{"compound": "MgZn3O4", "space_group": "P3m1", "system": "biaxially strained by +0.5% in the (0001) plane", "method": "DFT (PBE)", "volume [Å^3/atom]": 12.4}
{"compound": "Pd3Pt3GeSi2", "space_group": "P-6", "method": "DFT (PBE)", "ρ_calc [g cm⁻³]": 12.70, "⟨dNN⟩ [angstrom]": 2.500, "unit-cell edge length a [angstrom]": 6.552, "c [angstrom]": 3.634, "average distance from the Pt site to its 4 nearest neighbors [angstrom]": 2.475}
{"compound": "CrMoO6", "space_group": "Pm", "method": "r2SCAN meta-GGA", "remark": "doubtful: it includes the strain energy of another functional's geometry", "E_f [eV per atom]": -1.77}
{"compound": "CdScInO4", "space_group": "R3m", "method": "DFT (PBE)", "unit-cell edge length a [angstrom]": 3.488, "c [angstrom]": 28.19, "ρ_calc [g cm⁻³]": 5.636, "⟨dNN⟩ [angstrom]": 2.132, "shortest center-to-vertex distance in the Cd coordination polyhedron [angstrom]": 2.196, "distance from cadmium to the furthest atom in its first coordination sphere [angstrom]": 2.203}
{"compound": "Ni2CuSn", "space_group": "Amm2", "method": "DFT (PBE)", "E_f [eV per atom]": -0.11}
{"compound": "Sr2ZrSnO6", "space_group": "I4/m", "system": "biaxially strained by +1.5% in the (001) plane", "method": "DFT (PBEsol)", "remark": "doubtful", "hole effective mass mh* harmonically averaged over directions [m0]": 2.180}
{"compound": "SrCd2P2", "space_group": "P-3m1", "system": "under 6 GPa pressure", "expt.": "SrCd2P2 (P-3m1) at ambient pressure: a = 4.338 Å (powder, Guinier X-ray diffraction)", "method": "DFT (PBEsol)", "unit-cell edge length a [angstrom]": 4.216, "c [angstrom]": 6.940, "ρ_calc [g cm⁻³]": 5.820, "⟨dNN⟩ [angstrom]": 2.648, "average distance from the Sr site to its 6 nearest neighbors [angstrom]": 2.978}
{"compound": "tantalum(IV) sulfide", "system": "two-dimensional crystal, in-plane strain: +1.5%, biaxial", "method": "DFT (PBEsol)", "electronic DOS in a window of about ±0.2 eV centered on the Fermi energy [states/eV per atom]": 0.751, "strain energy [meV atom⁻¹]": 6.947, "mean normal membrane stress (tension positive) [N/m]": 2.331}